Within EAM (force field), CoCu (space group #65) is found to have an atomic volume of 11.7 Å³ per atom.
NaCu2 (space group Fd-3m) (on the lattice of NaPt2) was studied in GGA-PBEsol, where its average nearest-neighbor distance ⟨d_NN⟩ equals 2.796 angstrom and its average of the 6 shortest interatomic distances from the Cu site equals 2.644 angstrom.
Within GGA-PBEsol, Ta2NbMoC3 (space group #160) (under 10 GPa) is found to have a length of lattice vector a of 3.075 angstrom, a lattice constant c of 29.49 angstrom, a mass density of 12.11 g cm⁻³, an average nearest-neighbor distance ⟨d_NN⟩ of 2.141 angstrom and an average of the 3 shortest interatomic distances from the Mo site of 2.068 angstrom.
Within SCAN, Li2RhInO4 (space group P-3m1) is found to have an atomic volume of 12.5 Å³ per atom.
Zn2ZrTiO6 (space group R3) was studied in SevenNet-0 (machine-learned potential), where its softest optical mode frequency at q = 0 (negative if unstable) equals 66.76 1/cm.
A 2D sheet of Bi5SbSeTe8 (biaxial strain ε_∥ = -1%) was studied in GGA-PBEsol, where its VBM depth below vacuum equals 5.19 eV.
A 2D sheet of SnGeHf2O6 (biaxial strain ε_∥ = +1.5%) was studied in SevenNet-0 (machine-learned potential), where its strain energy E_s equals 3.950 meV/atom and its average in-plane stress σ_2D (+ tensile, − compressive) equals 1.662 N/m.
GaAlAsSb (space group #160) was studied in GW (G0W0@PBE), where its calculated band-gap energy equals 0.96 eV.
Within PET-MAD-S 1.6 (machine-learned potential), wurtzite BeSe (space group P63mc) is found to have a polycrystalline shear modulus in the Voigt-Reuss-Hill approximation of 53.01 GPa, an E_Hill of 129.3 GPa, a second-order elastic constant C11 of 155.1 GPa, a second-order elastic constant C12 of 45.58 GPa, a second-order elastic constant C13 of 28.83 GPa and a second-order elastic constant C33 of 174.9 GPa.
SC16 GaAs (under 1 GPa) was studied in GGA-PBEsol (remark: doubtful; without LO-TO splitting), where its highest phonon wavenumber at q = 0 (without LO–TO splitting) equals 254 1/cm. In the lab, GaAs (F-43m) at ambient pressure shows a highest zone-centre phonon of 267.5 cm⁻¹ (zone-centre TO phonon).
BaTiO2S (space group #6) (-0.8% [010] uniaxial strain) was studied in HSE, where its calculated E_g^dir equals 2.806 eV.
Within AM05, PbCaFeNbO6 (space group #216) (remark: not the ground state) is found to have a mean density of states in a window of roughly ±0.2 eV centred on E_F of 0.201 states/eV per atom, an electron spin polarization in an energy window around E_F of 6.45 % and a largest local magnetic moment (spin contribution) of 3.886 Bohr magnetons.